DFT results

## Mn₃Ni₂Zn in C2/m, monoclinic
r²SCAN results
formation energy: -0.17 eV/atom

## Fe₂CoNi in F4̄3m, cubic
r²SCAN results
formation energy: 0.01 eV/atom

## ZnAl₂SnAs₄ in I4̄2m, tetragonal
r²SCAN results
formation energy: -0.44 eV/atom

## BaHfTe3 in Pnma
r2SCAN+rVV10 results
formation energy: -1.44 eV/atom

## IrAlSi₆ in R3̄m, rhombohedral
r²SCAN results
formation energy: -0.19 eV/atom

## HfTiO4 in P-1
r2SCAN+rVV10 results
formation energy: -3.61 eV/atom
experiment: HfTiO4 (orthorhombic alpha-PbO2 type, disordered, Pbcn): formation enthalpy = -3.513 eV/atom (powder, 298 K, oxide-melt solution calorimetry with tabulated oxide enthalpies)

## Ag₂HgSiS₄ in I4̄, tetragonal
r2SCAN+rVV10 results
formation energy: -0.41 eV/atom

## Y4Si3H4Br4F10 in P-1
r²SCAN results
formation energy: -2.64 eV/atom

## Sc2RhTa3O6F12 in P-3
r2SCAN+rVV10 results
formation energy: -3.37 eV/atom

## zirconium oxide (ZrO₂) in Pbca, orthorhombic
r²SCAN results
formation energy: -3.68 eV/atom
experiment: ZrO2 (baddeleyite, P21/c): formation enthalpy = -1097.5 kJ/mol (298 K)

## Na₅Ca₂SF₂ in P3̄m1, trigonal
r²SCAN results
formation energy: -1.68 eV/atom

## K₂CuVS₄ in Fddd, orthorhombic
r²SCAN results
formation energy: -1.18 eV/atom

## WMoSe₄ in P6̄m2, hexagonal
r2SCAN+rVV10 results
formation energy: -0.68 eV/atom

## Rb₂Ce₂S₅ in Cmce, orthorhombic
r2SCAN+rVV10 results
formation energy: -1.89 eV/atom

## CsSb₃O₈ in P3̄m1, trigonal
r²SCAN results
formation energy: -1.48 eV/atom

## Hf₂ON₂ in P3̄c1, trigonal
HSE results
formation energy: -2.23 eV/atom